- cubic Cl$_2$Ni (Fd$\bar{3}$m): PBE largest atomic moment 1.48 μB, magnetisation 0.38 T, lead of parallel spins over the best other order 5 meV per magnetic atom; vs experiment: Cl2Ni (R-3m): ordered moment = 2.11 μB (for Ni)
- rhombohedral CoF$_6$Tc (R$\bar{3}$): r2SCAN+U largest atomic moment 2.64 μB, magnetisation 0.00 T, lead of parallel spins over the best other order -28 meV per magnetic atom
- TlMoF4 (C2): r2SCAN largest atomic moment 1.23 μB, magnetisation 0.00 T, lead of parallel spins over the best other order -169 meV per magnetic atom
- hexagonal B$_2$P$_2$Ta$_2$W (P6$_3$/mmc): r2SCAN volume 12.4 Å³ per atom